DFT results

Experimentally, InP (F-43m) has a band gap of 1.3 eV (p-type).
Task: estimate the HSE06@PBE result for zinc-blende InP in F-43m (+1.5% biaxial (111) strain at constant perpendicular cell length).
Answer: calculated smallest direct gap 1.095 eV

Q: What does PBEsol give for HgZn<sub>2</sub>S<sub>3</sub> in P3m1?
A: The calculated smallest direct gap is 0.650 eV.

Task: estimate the PBE result for ZrSiC<sub>2</sub> in R3m (in the TiSiC<sub>2</sub> lattice).
Answer: calculated smallest direct gap 1.000 eV

Q: What does r²SCAN give for tetragonal BaO<sub>2</sub> (P = 7.5 GPa)?
A: The calculated smallest direct gap is 2.601 eV.

When Li3Sb (Fm-3m) is measured, the smallest direct gap is 3.1 eV (film, optical).
Q: What does HSE06@PBE give for beta-Li<sub>3</sub>Sb (ε_[111] = +1%, uniaxial)?
A: The calculated smallest direct gap is 2.943 eV.

Q: What does HSEsol give for YNiSb in F-43m (+3% [001] uniaxial strain, lateral dimensions fixed)?
A: The calculated smallest direct gap is 1.491 eV.

As measured, LiGaTe2 (I-42d) has a band gap of 2.31 eV (chalcopyrite).
Q: What does optB88-vdW give for chalcopyrite LiGaTe<sub>2</sub>?
A: The calculated smallest direct gap is 1.677 eV.

As measured, unstrained SiC (3C, F-43m) has a smallest direct gap of 6.0 eV (298 K).
Q: What does HSE06 give for SiC in P-6m2 (-0.5% biaxial strain in the (0001) plane)?
A: The calculated smallest direct gap is 2.693 eV.

When BN (hexagonal (layered), P63/mmc) is measured, the smallest direct gap is 6.42 eV (film, 300 K, photocurrent excitation spectroscopy).
Task: estimate the HSE06@PBE result for c-BN ((001)-plane biaxial strain: -4.5%).
Answer: calculated smallest direct gap 10.61 eV

Task: estimate the HSE06@PBE result for antifluorite K<sub>2</sub>Se.
Answer: calculated smallest direct gap 3.070 eV

Q: What does TASK give for CsAu in Pm-3m ((110)-plane biaxial strain: -1.2%)?
A: The calculated smallest direct gap is 2.539 eV.

Q: What does GW (G0W0@PBE) give for ordered Ge<sub>0.25</sub>Si<sub>0.75</sub> in P3m1 (ε_[0001] = -0.5%, uniaxial)?
A: The calculated smallest direct gap is 1.175 eV.

Experimentally, KI (Fm-3m) has a band gap of 6.2 eV (rocksalt).
Task: estimate the HSE06@PBE result for KI in Fm-3m.
Answer: calculated smallest direct gap 4.910 eV

Q: What does WC give for ScInAlN<sub>3</sub> in P3m1?
A: The calculated smallest direct gap is 2.212 eV.

When unstrained BeTe (zinc blende, F-43m) is measured, the smallest direct gap is 4.1 eV (300 K, optical reflection).
Q: What does PBEsol give for BeTe in F-43m ((001)-plane biaxial strain: -1.6%)?
A: The calculated smallest direct gap is 3.507 eV.

Experimentally, unstrained SnO2 (rutile, P42/mnm) has a band gap of 3.5 eV.
Task: estimate the PBE0 result for rutile SnO2 in P42/mnm (-3% biaxial strain in the (001) plane, other dimensions held).
Answer: calculated smallest direct gap 4.180 eV